formula; symmetry; system; observed; method; remark; result
wurtzite CdTe; No. 186; -; CdTe (wurtzite, P63mc): band gap = 1.53 eV (nanostructure, micro-photoluminescence); B3LYP; -; calculated band gap 1.6 eV
fergusonite YNbO4; C2/c; -; band gap = 4.56 eV (monoclinic fergusonite, powder, 300 K, diffuse reflectance); HSE06@PBE; -; calculated band gap 5.6 eV
SnGeC3; Cm; -; -; vdW-DF-cx; doubtful: it includes the strain energy of another functional's geometry; formation energy 1.0 eV/atom
CoAg; P3m1; -1.5% biaxial strain in the (0001) plane; -; DFT (PBEsol); -; magnetic moment 0.8 μB/atom
MgCd4Se3Te2; R3m; -; -; PW91; -; formation energy -0.6 eV/atom
In2GaAlS5O; No. 8; -3.6% uniaxial deformation along [010], cell otherwise fixed; -; HSE06@PBE; -; calculated band gap 1.3 eV
TaWS4; -; sheet, -1.5% uniaxial strain in its plane, at right angles to a shortest lattice vector; -; DFT (PBE); -; calculated band gap 0.0 eV
InGaAlP3; No. 156; -; -; GFN1-xTB (tight binding); -; "shear modulus (Hill average) 32.91 GPa; Young's modulus (Hill average) 85.48 GPa; elastic constant C11 118.0 GPa; elastic constant C12 47.53 GPa; elastic constant C13 42.84 GPa; elastic constant C33 134.4 GPa"
Y2HfGeO7; No. 8; -; -; DFT (PBEsol); -; electron effective mass 0.47 m_e
Na5LiS6; No. 38; under biaxial strain of +2.4% in the (010) plane; -; HSE06@PBE; -; calculated smallest direct gap 2.643 eV
BaSe; Fm-3m; on the lattice of BaS; -; DFT-LDA; -; "mean distance to the nearest neighbour 3.153 Å; mean distance from the Se site to its 6 nearest neighbours 3.153 Å"
NaCu3F7; No. 15; under biaxial strain of -1.5% in the (010) plane; unstrained NaCu3F7 (C2/c): volume = 12.06 Å³/atom (diffraction); PET-OMat-S (machine-learned potential); -; volume 12 Å³/atom
In3GaSe3S; No. 156; under biaxial strain of +1.5% in the (0001) plane; -; PBE+D3(BJ); -; strain normal to the (0001) plane -0.983 %
alpha-CsSnBr3; -; under biaxial strain of +1% in the (110) plane; -; optB86b-vdW; -; calculated band gap 0.6 eV
cubic SrNbO3; -; under biaxial strain of -0.5% in the (001) plane; -; DFT (PBE); -; "density 5.702 g/cm³; mean distance to the nearest neighbour 2.191 Å; shortest distance from Sr to its first shell of neighbours 2.858 Å; longest distance from Sr to its first shell of neighbours 2.870 Å; strain normal to the (001) plane 0.322 %"
LiSbSe2; Cm; -; -; HSE06 hybrid DFT; doubtful: the step to a band edge, which was taken from another method's bands, may not hold here; calculated band gap 0.4 eV
Mg2ZnO3; No. 71; under biaxial strain of +4.5% in the (001) plane; -; PBE0@PBE; -; calculated band gap 5.0 eV
NbTi3O8; Pmm2; +4.5% shear strain between [010] and [100]; -; DFT (PBEsol); -; "mean distance to the nearest neighbour 1.869 Å; shortest distance from O to its first shell of neighbours 1.791 Å; longest distance from O to its first shell of neighbours 2.034 Å"
KScNb2O6; No. 123; under an applied pressure of 15 GPa; -; DFT (PBE); -; "lattice constant a 3.919 Å; lattice constant c 7.768 Å; density 5.092 g/cm³; mean distance to the nearest neighbour 2.099 Å; shortest distance from Sc to its first shell of neighbours 2.622 Å; longest distance from Sc to its first shell of neighbours 2.771 Å"
alpha-quartz GeO2; No. 154; -; density = 4.25 g/cm³ (hexagonal, 298 K), a = 4.987, c = 5.652 Å (alpha-quartz type, 300 K, diffraction); DFT (PBEsol); -; "density 4.275 g/cm³; mean distance to the nearest neighbour 1.751 Å; lattice constant a 4.977 Å; lattice constant c 5.685 Å; shortest distance from Ge to another atom 1.751 Å"
Fe7Co4Ni3; No. 6; applied [001]–[010] shear of +1.5%; -; EAM (force field); -; "energy relative to the unstrained cell 0.768 meV/atom; shear stress 1.437 GPa"
SnSi11; No. 8; -2.25% uniaxial deformation along [001]; -; DFT-LDA; -; hole mass (harmonic mean over directions) 0.209 m_e
ScAlPAs; No. 25; -; -; SevenNet-0 (machine-learned potential); -; lowest optical phonon at the zone centre (negative if imaginary) 97.65 cm⁻¹
Sr2Pd2In; No. 15; -; -; LAK; -; density of states within about 0.2 eV of the Fermi level 0.359 states/eV per atom
WHfO4; No. 119; under an applied pressure of 5 GPa; -; DFT-LDA; -; density of states within about 0.2 eV of the Fermi level 0.363 states/eV per atom
ordered ZnSe0.5Te0.5; No. 166; -; -; DFT (PBEsol); -; volume 20 Å³/atom
α-KBH4; No. 216; +2% uniaxial deformation along [110]; unstrained KBH4 (Fm-3m): highest zone-centre phonon = 2312 cm⁻¹ (powder, 295 K, Raman); DFT (PBE); without LO-TO splitting; highest zone-center phonon 2346 cm-1
Ag6InSn; No. 123; under biaxial strain of +1% in the (001) plane; -; DFT-LDA; -; strain normal to the (001) plane -1.612 %
Cr23B2C4; Imm2; -; -; DFT (PBE); -; formation energy -0.1 eV/atom
CrSeTe; No. 156; applied [0001]–[11-20] shear of +0.75%; -; DFT (PBEsol); -; magnetic moment 0.8 μB/atom
CaAl2ZrO6; No. 121; -; -; MACE-MPA-0+D3(BJ) (machine-learned potential); -; formation energy -3.3 eV/atom
Ti2GeO6; No. 21; same cell size and shape as Ti2SnO6; -; DFT (PBE); -; "mean distance to the nearest neighbour 1.831 Å; mean distance from the Ge site to its 4 nearest neighbours 1.808 Å"